First-principles data

- Sn₆Co₆Mg [P6/mmm, #191]: GGA-PBE (remark: doubtful: it includes the strain energy of another functional's geometry) formation energy from the elements 0.17 eV per atom
- zincblende HgSe: GGA-PBE (remark: doubtful: it includes the strain energy of another functional's geometry) formation energy from the elements -0.19 eV per atom; vs lab value: formation enthalpy -58.6 kJ/mol (sphalerite)
- WMoN2 [P-3m1]: RPBE (remark: doubtful: it includes the strain energy of another functional's geometry) formation energy from the elements -0.13 eV per atom
- ZnPtTaZr [P4mm, #99]: GGA-PBEsol formation energy from the elements -0.34 eV per atom
- 57R-SiC: optB88-vdW (remark: doubtful: it includes the strain energy of another functional's geometry) formation energy from the elements -0.28 eV per atom; vs lab value: SiC (phase not stated): formation enthalpy -66.2 kJ/mol, or -0.343 eV/atom (298 K)
- Ni₅EuP₃ [Cmcm, #63]: PBE+U formation energy from the elements -0.74 eV per atom
- alpha-MnTe: GGA-PBE (remark: not the ground state; doubtful) formation energy from the elements -0.09 eV per atom; vs lab value: formation enthalpy -108.7 kJ/mol (298 K)
- HfWN [Cmmm]: r²SCAN (remark: doubtful: it includes the strain energy of another functional's geometry) formation energy from the elements -0.73 eV per atom
- FeBN2 [P-6m2]: rVV10 formation energy from the elements 0.02 eV per atom
- Mo₂Ta [I4/mmm, #139]: AM05 (remark: doubtful: it includes the strain energy of another functional's geometry) formation energy from the elements -0.16 eV per atom
- CoAuO₃ [Cmcm, #63]: PBE+U formation energy from the elements -0.67 eV per atom
- VZrHfN₃ [P3̄m1, #164], P-3m1 order with 33% unlike pairs: GGA-PBE formation energy from the elements -1.45 eV per atom
- NiCoSi₂ [Pmm2, #25]: WC (remark: doubtful: it includes the strain energy of another functional's geometry) formation energy from the elements -0.52 eV per atom
- Sc₃InN₄ [C2/m, #12]: PET-OMAD-S (machine-learned potential) formation energy from the elements -1.51 eV per atom
- CuMnSe2 [P3m1]: PET-OMat-S (machine-learned potential) formation energy from the elements -0.29 eV per atom
- GeBi4Te7 [P-3m1]: rev-vdW-DF2 formation energy from the elements -0.21 eV per atom; vs lab value: formation enthalpy -231.7 kJ/mol (powder, 298 K, EMF of concentration cells)